Simulation summary

Q: What does DFT (PBEsol) give for hexagonal lithium antimonide (pressure: 4.5 GPa)?
A: The calculated smallest direct gap is 1.859 eV.
In the lab, Li3Sb (Fm-3m) shows a smallest direct gap of 3.1 eV (film, optical).

Task: estimate the HSE06+D3(BJ) result for monoclinic Cd4SiS6 (Cc, monoclinic) (strained +1.8% in shear between [010] and [100]).
Answer: calculated smallest direct gap 2.673 eV
Measurements on unstrained Cd4SiS6 (monoclinic, Cc) find a band gap of 2.75 eV.

Task: estimate the DFT-LDA result for hexagonal WMoS2Se2 (P-6m2, hexagonal) (biaxial ε_∥ = -1.5%, (0001) plane).
Answer: calculated smallest direct gap 1.405 eV
Measurements on WMoS2Se2 (alloy, P63/mmc) find an optical gap of 1.74 eV (nanostructure, UV-Vis absorbance).

Task: estimate the GW (G0W0 from PBE) result for trigonal aluminum scandium oxide (AlScO3) (P3m1, trigonal).
Answer: calculated smallest direct gap 5.429 eV

Q: What does r2SCAN meta-GGA give for tetragonal indium scandium gallium nitride (InSc2GaN4) (I-4m2, tetragonal) (strained +4.5% in shear between [100] and [001])?
A: The calculated smallest direct gap is 1.936 eV.

Q: What does DFT (PBEsol) give for an ultrathin sheet of HfZrSiGeTe8 (in the HfTiSiGeTe8 lattice)?
A: The calculated smallest direct gap is 0.656 eV.

Q: What does DFT (PBEsol) give for an ultrathin sheet of As6SSe4Te4 (in the Sb6SSe4Te4 lattice) (remark: doubtful: a control may not isolate what it is meant to, or may not be quite as described)?
A: The calculated smallest direct gap is 0.815 eV.

Q: What does PBE0@PBE give for tetragonal lanthanum aluminate (I4/mcm, tetragonal)?
A: The calculated smallest direct gap is 6.012 eV.
Experiment gives LaAlO3 (perovskite, R-3c) a band gap of 5.6 eV.